DFT results

* sphalerite-type CdSe: PBE volume per atom 29.4 A^3/atom; vs experiment: CdSe (P63mc): volume 28.05 Å³/atom (diffraction)
* PbSi₃CGe₃ in #25, biaxially strained by +1% in the (100) plane: PBEsol length of lattice vector a 3.583 angstrom, cell length b 8.064 angstrom, c lattice constant 5.451 angstrom, calculated density 5.497 g cm⁻³, average nearest-neighbor distance ⟨d_NN⟩ 2.230 angstrom, min. C–1NN distance 1.948 angstrom
* ordered Mg₀.₅Zn₀.₅Se in #156, [11̄00] axis strained uniaxially by -0.5%: HSE06+SOC theoretical band gap 2.49 eV
* Au₂SbCl in #160: PBE heat of formation 0.05 eV/atom